Calculated properties

We ran PBE on a neutral Hf antisite on the Mo site (Hf(Mo)) in HfMoCN [P3m1, No. 156] (36-atom supercell) and found that its average DOS within approximately ±0.4 eV of the Fermi level is 0.407 states/eV per atom.
When a neutral S antisite on the Sb site (S(Sb)) (3-fold site) in Sb2SSeI2 [Pmn21, No. 31] (24-atom supercell) is calculated with PBE+D3, the largest single-site spin moment (m_max) is 0.306 μB.
We ran PBE+D3 on the (110) surface of chalcopyrite AgInSe2 [I-42d] (4.3 Å film) and found that its electron affinity is 3.73 eV.
When the neutral O interstitial (O(i)) in ordered GaAs0.25P0.75 [P-43m, No. 215] (pure-element reservoirs, 32-atom supercell) is calculated with PBE, the formation energy is -1.28 eV.
Experiment gives the (110) surface of GaP (F-43m) an ionisation energy of 5.95 eV ((110) face). When the (110) surface of zinc-blende GaP [F-43m] (9.7 Å film) is calculated with HSE06@PBE, the ionization potential (IP) is 5.77 eV.
When Hf substituting for Ti (3-fold site) in Ti3AlC2 [P63/mmc] (1 in 24) is calculated with PBEsol, the substitutional energy is 0.27 eV.
When HfNb2VO8 [Pmmm] is calculated with PBEsol, the density is 6.538 g cm⁻³, the average nearest-neighbour interatomic distance is 2.012 Å, the cell length a is 3.052 Å, the b-axis length is 6.669 Å, the unit-cell edge length c is 6.779 Å and the mean V–neighbor distance (6 nearest neighbors) is 2.039 Å.
We ran PET-OMat-S (machine-learned potential) on the (100) surface of MnP-type NiSi [Pnma] (10.2 Å film) and found that its surface formation energy is 1.97 J/m^2.
When a neutral Sn vacancy in Si2GeSn [R3m] (52-atom cell) is calculated with PBE, the average DOS within approximately ±0.4 eV of the Fermi level is 0.172 states/eV per atom.
When a SrMg2FeH8(10-10) slab [P-3m1, No. 164] (film thickness 11.7 Å) is calculated with PBE (remark: doubtful), the electron affinity is 2.37 eV.
We ran PBE+SOC on a 2D sheet of germanium carbide (GeC) and found that its electron affinity is 2.68 eV.
We ran PBEsol on a sheet of MgBr2 and found that its average in-plane Young's modulus Y2D is 33.49 N/m.
We ran PBE on HfTiSSe3 [Pm, No. 6] (remark: doubtful: it includes the strain energy of another functional's geometry) and found that its ΔHf is -1.28 eV/atom.
We ran PBE on an ordered Ga0.8Al0.2P(100) slab [I-4m2, No. 119] (film thickness 3.9 Å) and found that its average nearest-neighbour interatomic distance is 2.305 Å, its film thickness measured between the outermost atomic centers is 2.680 Å and its minimum interatomic distance is 2.303 Å.
We ran PBEsol on the (10-11) surface of SrAl2Si2 [P-3m1] (13.0 Å film) and found that its surface formation energy is 0.65 J/m^2.
We ran MACE-MPA-0 (machine-learned potential) on Si3GeSn2 [Imm2] and found that its mean atomic volume is 25.3 Å3/atom.
When BeCdSn2P4 [I-4] is calculated with HSE06@PBE, the calculated electronic band gap is 1.53 eV.
We ran PBE on a 2D sheet of HfSeTe [P3m1, No. 156] (3-layer slab) and found that its average DOS within approximately ±0.2 eV of the Fermi level is 0.172 states/eV per atom.
We ran PBEsol on a NbWSi4(010) slab [P21/m, No. 11] (film thickness 6.9 Å) and found that its average nearest-neighbour interatomic distance is 2.562 Å, its film thickness measured between the outermost atomic centers is 4.681 Å and its minimum interatomic distance is 2.492 Å.
When a neutral S-site vacancy (V(S)) (site 8 of 8) in SnHfNb2S8 [P3m1, No. 156] (48-atom supercell) is calculated with PBE+D3(BJ), the average DOS within approximately ±0.4 eV of the Fermi level is 0.345 states/eV per atom.
Experimentally, Na2MoO4 (Fd-3m) has an optical gap of 4.57 eV (absorption edge from [F(R)hv]^2 plot, UV-Vis diffuse reflectance). We ran PBEsol on sodium molybdate (Na2MoO4) [Fd-3m, No. 227] and found that its calculated electronic band gap is 4.35 eV.
We ran r2SCAN+rVV10 on a TiWNi2(110) slab [P4/mmm, No. 123] (film thickness 7.5 Å) (remark: doubtful: it includes the strain energy of another functional's geometry) and found that its surface formation energy is 2.81 J/m^2.
When ordered SrCl1.5I0.5 [P-6m2, No. 187] is calculated with r2SCAN, the harmonic average of the effective mass of holes over crystal directions is 2.219 m0.
We ran PBE on a Hg2Zn2Se2TeS(11-20) slab [R3m, No. 160] (film thickness 8.6 Å) and found that its average nearest-neighbour interatomic distance is 2.480 Å, its film thickness measured between the outermost atomic centers is 7.150 Å and its minimum interatomic distance is 2.318 Å.